Q: What does GGA-PBEsol give for rhombohedral ordered Ge0.5Sn0.5S0.5Se0.5 (R3m, #160)?
A: The elastic constant C44 is 40.37 GPa, the Poisson's ratio (Hill average) is 0.244, the longitudinal speed of sound in a polycrystal is 4.035 km/s, the transverse speed of sound in a polycrystal is 2.349 km/s and the elastic Debye temperature is 273.6 K.

Q: What does GW (G₀W₀@PBE) give for rutile-type SiO2 (+2% strain along [100], no Poisson relaxation)?
A: The calculated smallest direct gap is 8.064 eV.
As measured, unstrained SiO2 (P42/mnm) has an optical gap of 8.75 eV (single crystal, 290 K, optical absorption threshold).

Task: estimate the HSE03 result for cubic ScCl3 (Pm-3m, #221).
Answer: calculated band gap 3.85 eV

Q: What does HSE06@PBE give for antifluorite Li2Se (Fm-3m) (+1.5% biaxial strain in the (001) plane)?
A: The calculated band gap is 3.70 eV.